Within r2SCAN, SrP3 in C2/m is found to have a conduction-band effective mass of 0.42 mₑ. silver yttrium telluride (AgYTe2) in P3m1, no. 156 was studied in r2SCAN, where its conduction-band effective mass equals 0.72 mₑ. Within r2SCAN, rubidium lanthanum oxide (RbLaO2) in R-3m, no. 166 is found to have a conduction-band effective mass of 0.70 mₑ. Within r²SCAN+D4, BiZnAsBr2 in Pm is found to have a conduction-band effective mass of 0.16 mₑ. Within r2SCAN, sodium gallium selenide (NaGaSe2) in I4/mcm, no. 140 is found to have a conduction-band effective mass of 0.35 mₑ. Within r2SCAN, nickel chromium sulfide (NiCr2S4) in C2/m, no. 12 is found to have a conduction-band effective mass of 0.92 mₑ. CdI2-type stannic selenide was studied in r²SCAN+rVV10, where its conduction-band effective mass equals 0.35 mₑ. In experiments on it, the electron mass is 0.4 m_e (trigonal). Within r2SCAN, AgHg2AsBr2 in I-42d is found to have a conduction-band effective mass of 0.16 mₑ. Within r²SCAN+rVV10, CuI in P4/nmm is found to have a conduction-band effective mass of 0.24 mₑ. Experiment gives CuI (F-43m) an electron mass of 0.3 m_e (quoted handbook value). Within r2SCAN, ZnGa2O4 in Pbam is found to have a conduction-band effective mass of 0.25 mₑ. Within r2SCAN, MoTe4Br in P-1, no. 2 is found to have a conduction-band effective mass of 0.50 mₑ. MgSc2Te4 in Fd-3m was studied in r²SCAN+rVV10, where its conduction-band effective mass equals 0.45 mₑ. Within r2SCAN, Ag3PSe4 in Pmn21, no. 31 is found to have a conduction-band effective mass of 0.20 mₑ. cadmium indium gallium telluride (CdInGaTe4) in I-4, no. 82 was studied in r²SCAN+rVV10, where its conduction-band effective mass equals 0.15 mₑ. calcium iron nitride (Ca2Fe2N3) in C2/m, no. 12 was studied in r2SCAN, where its conduction-band effective mass equals 1.86 mₑ. the Th-Rh-Bi compound ThRhBi in F-43m, no. 216 was studied in r²SCAN+rVV10, where its conduction-band effective mass equals 0.28 mₑ.